Q: What does PBE+U give for lanthanum yttrium chromium oxide (La$_2$YCr$_3$O$_9$) (P6$_3$cm, hexagonal)?
A: The ΔE$_f$ is -2.98 eV atom⁻¹.

Q: What does PBE+D3(BJ) give for CdHgCl$_2$Br$_2$ (P2$_1$/m, monoclinic) (P21/m order with 0% unlike pairs)?
A: The a-axis length is 6.841 angstrom, the cell parameter along the b axis is 3.970 angstrom, the c-axis lattice parameter is 12.43 angstrom, the ρ$_{calc}$ is 5.426 g/cm^3, the average nearest-neighbor distance is 2.718 angstrom and the angle β between the conventional lattice vectors a and c is 99.62 deg.

Q: What does DFT-PBE give for indium gallium aluminum nitride (In$_2$GaAl$_3$N$_6$) (P3m1, trigonal) (remark: doubtful)?
A: The low-frequency dielectric constant is 10.9.

Task: estimate the MACE-MPA-0 (machine-learned potential) result for GaBP$_2$ (P$\bar{4}$m2, tetragonal) (remark: without LO-TO splitting).
Answer: highest Γ-point phonon frequency 492 cm⁻¹

Task: estimate the hybrid DFT (HSE06) result for barium yttrium sulfide (Ba$_3$Y$_2$S$_6$) (I4/mmm, tetragonal).
Answer: calculated bandgap 2.50 eV

Task: estimate the HSE06@PBE result for magnesia (P6$_3$/mmc, hexagonal).
Answer: calculated bandgap 3.96 eV
When MgO (Fm-3m) is measured, the band gap is 7.8 eV.

Q: What does DFT (LDA) give for calcite-type scandium borate (R$\bar{3}$c, rhombohedral) (+3.6% biaxial strain in the (0001) plane)?
A: The cell volume per atom is 10.0 A^3/atom.
In the lab, unstrained ScBO3 (R-3c) shows a volume of 9.93 Å³/atom (diffraction).

Task: estimate the optB88-vdW result for Ruddlesden–Popper Sr$_3$Ti$_2$O$_7$ (I4/mmm, tetragonal) (-1.6% uniaxial strain along [110]).
Answer: electron effective mass m* 0.62 mₑ

Task: estimate the PET-OMat-S (machine-learned potential) result for LuN (Fm-3m) (+0.8% biaxial strain in the (001) plane).
Answer: cell volume per atom 13.6 A^3/atom
Experiment gives unstrained LuN (Fm-3m) a volume of 13.53 Å³/atom (diffraction).

Q: What does DFT-PBEsol give for Te$_2$MoO$_9$ (P4/mmm, tetragonal) (on the lattice of W2MoO9)?
A: The average nearest-neighbor distance is 1.896 angstrom and the average distance from the Te site to its 6 nearest neighbors is 1.905 angstrom.

Q: What does PET-OMat-S+D3(BJ) (machine-learned potential) give for Zr$_2$S$_3$Se (P3m1, trigonal)?
A: The G$_{VRH}$ is 27.45 GPa, the modulus of elasticity (Hill average) is 67.09 GPa, the elastic constant C$_{11}$ is 125.4 GPa, the elastic constant C$_{12}$ is 29.30 GPa, the elastic constant C$_{13}$ is 10.70 GPa and the elastic constant C$_{33}$ is 50.65 GPa.

Task: estimate the LDA (VWN) result for Cd$_3$SnS$_2$Se$_2$ (P3m1, trigonal) (remark: doubtful).
Answer: m$_h$* (harmonic average over directions) 0.358 mₑ

Q: What does GW (G₀W₀@PBE) give for alpha-quartz silicon dioxide (P3$_2$21, trigonal) (+2% biaxial strain in the (0001) plane)?
A: The calculated bandgap is 8.73 eV.
When unstrained SiO2 (quartz, P3121) is measured, the band gap is 9.0 eV (approximate).

Task: estimate the PET-OMat-S (machine-learned potential) result for BeZnSeTe (P3m1, trigonal).
Answer: elastic constant C$_{44}$ 25.74 GPa

Task: estimate the DFT-PBE result for KF (Fm-3m) (+2.4% biaxial strain in the (111) plane).
Answer: low-frequency dielectric constant 7.0
In the lab, unstrained KF (Fm-3m) shows a static permittivity of 5.46.

Q: What does TPSS give for Pt$_2$Ga$_3$ intermetallic (P$\bar{3}$m1, trigonal)?
A: The DOS within ~0.2 eV of E$_F$ is 0.231 states/eV per atom.